When trigonal Ge₂Al₂Se₅ [P3̄m1] is calculated with rev-vdW-DF2, the cell volume per atom is 22.0 Å³ per atom.
When tetragonal AgAuHgSiSe₄ [I4̄] is calculated with PET-OMAD-S (machine-learned potential), the cell volume per atom is 25.0 Å³ per atom.
When monoclinic HfW₃O₈ [C2/m] is calculated with PBE+rVV10L (remark: doubtful: it includes the strain energy of another functional's geometry), the E_form is -2.22 eV atom⁻¹.
When cubic perovskite PbTiO₃ is calculated with DFT-PBE, the unit-cell parameter a is 3.964 Å, the crystallographic density Dx is 8.082 g/cc and the mean nearest-neighbor separation is 2.146 Å. When it is measured, a = 3.97 Å (cubic). When PbTiO3 (P4mm) is measured, the density is 7.9 g/cm³ (single crystal).
When Hf3ZrO8 [P1] (+4.5% shear strain between [010] and [001]) is calculated with DFT-PBE, the hole effective mass (harmonic mean over directions) is 2.386 m0.
We ran DFT (r2SCAN) on hexagonal WVSe₂Te₂ [P6̄m2] and found that its net magnetization is 0.18 μB per atom.
When hexagonal AlBP₂ [P6̄m2] is calculated with DFT (LDA), the cell volume per atom is 19.3 Å³ per atom.
We ran DFT-PBE on orthorhombic KLaSn₂O₆ [Pmm2] (remark: doubtful) and found that its hole effective mass (harmonic mean over directions) is 2.034 m0.
We ran DFT-PBEsol on trigonal Au₂CuSn₃ [P3̄m1] (-1% uniaxial strain along [1-100]) and found that its cell volume per atom is 21.0 Å³ per atom.
We ran LAK on β-SnSe (-0.75% biaxial strain in the (010) plane) and found that its hole effective mass (harmonic mean over directions) is 0.116 m0. When unstrained SnSe (Pnma) is measured, the hole mass is 0.35 m_e (photoemission).
We ran PET-OMAD-S (machine-learned potential) on trigonal Ga₂AlN₃ [P3m1] and found that its cell volume per atom is 11.1 Å³ per atom.
We ran PET-OMat-S (machine-learned potential) on antifluorite Mg₂Sn (remark: without LO-TO splitting) and found that its ω_max(Γ) is 205 cm^-1. Experiment gives it a highest zone-centre phonon of 221 cm⁻¹ (antifluorite, ceramic, 300 K, Raman spectroscopy).
When orthorhombic ordered Hf₀.₂₅Zr₀.₇₅O₂ [Pmm2] (+2% biaxial strain in the (010) plane) is calculated with DFT-PBE, the largest O–ligand distance in the first coordination shell is 2.092 Å and the strain perpendicular to the (010) plane is -1.557 %.
When monoclinic Li₂TaNbO₆ [C2] (-1.5% biaxial strain in the (001) plane) is calculated with DFT-PBE, the cell volume per atom is 12.1 Å³ per atom.
When rhombohedral InAlPSb [R3m] (on the lattice of InAlAsSb) is calculated with revPBE+D3(BJ), the density of states within about 0.2 eV of the Fermi energy is 0.437 states/eV per atom.
We ran PET-OMat-S (machine-learned potential) on rhombohedral NiPt [R3̄m] (+4.5% shear strain between [0001] and [11-20]) and found that its energy difference ΔE with respect to the unstrained lattice is 7.096 meV atom⁻¹ and its σ_shear is 3.757 GPa.
We ran DFT-PBEsol on rhombohedral MgFeO₃ [R3̄] (-1% uniaxial strain along [0001]) and found that its cell volume per atom is 9.4 Å³ per atom.
When a sheet of CoMoS2Se2 (+3% uniaxial strain in its plane, at right angles to a shortest lattice vector) is calculated with DFT-PBE, the in-plane transverse strain is -1.179 %.
When tetragonal TiCoGa₅ [P4/mmm] (+1% uniaxial strain along [001]) is calculated with PET-OMAD-S (machine-learned potential), the energy difference ΔE with respect to the unstrained lattice is 0.477 meV atom⁻¹ and the σ_uniaxial (tensile > 0) is 0.998 GPa.
We ran DFT-PBEsol on cubic PbZrO₃ [Pm3̄m] (at 5 GPa) and found that its isotropic Poisson ratio (VRH) is 0.301, its aggregate compressional wave velocity VP is 6.081 km/s, its S-wave velocity of the polycrystalline material is 3.243 km/s and its θD from elastic constants is 449.6 K.
When NaCl-type CdSe is calculated with PET-OMat-S (machine-learned potential), the cell volume per atom is 23.7 Å³ per atom. Experimentally, CdSe (P63mc) has a volume of 28.05 Å³/atom (diffraction).
We ran PBE+D3(BJ) on trigonal HfSe₂ [P3̄m1] (on the lattice of HfS2) and found that its density of states within about 0.2 eV of the Fermi energy is 0.115 states/eV per atom.
We ran PBE+D3 on rhombohedral ordered In₀.₅Ga₀.₅S [R3m] and found that its E_form is -0.68 eV atom⁻¹.
When hexagonal HfMoN₂ [P6₃/mmc] (at 4 GPa) is calculated with MACE-MPA-0 (machine-learned potential), the cell volume per atom is 11.0 Å³ per atom.
We ran DFT (LDA) on In2PI [P-6m2] and found that its E_form is -0.15 eV atom⁻¹.
We ran SCAN on orthorhombic Ta₂Mo₂Ge₃Si₅ [Amm2] (on the lattice of V2Mo2Ge3Si5) and found that its density of states within about 0.4 eV of the Fermi energy is 0.259 states/eV per atom.
We ran DFT-PBEsol on rhombohedral CSi₃O₈ [R3m] and found that its unit-cell parameter a is 5.040 Å, its unit-cell parameter c is 24.82 Å, its crystallographic density Dx is 2.047 g/cc and its mean nearest-neighbor separation is 1.500 Å.
When monoclinic Sc₂GaN₃ [Pm] is calculated with PET-MAD-S 1.6 (machine-learned potential), the cell volume per atom is 13.4 Å³ per atom.
When Mg3ZnSn2O8 [R-3m] (-0.8% uniaxial strain along [0001]) is calculated with DFT-PBEsol, the energy difference ΔE with respect to the unstrained lattice is 0.581 meV atom⁻¹ and the σ_uniaxial (tensile > 0) is -1.802 GPa.
When layered Li2MnO3 [C2/m] (-1.5% biaxial strain in the (001) plane) is calculated with DFT (LDA) (remark: doubtful), the effective mass of electrons is 3.25 m0.
We ran DFT-PBEsol on galena (PbS) and found that its computed E_gap is 0.39 eV. When it is measured, the band gap is 0.41 eV (bulk).
When cubic YPdSn [F4̄3m] is calculated with WC, the density of states within about 0.2 eV of the Fermi energy is 1.159 states/eV per atom and the average Fermi velocity is 2.765 10⁵ m/s.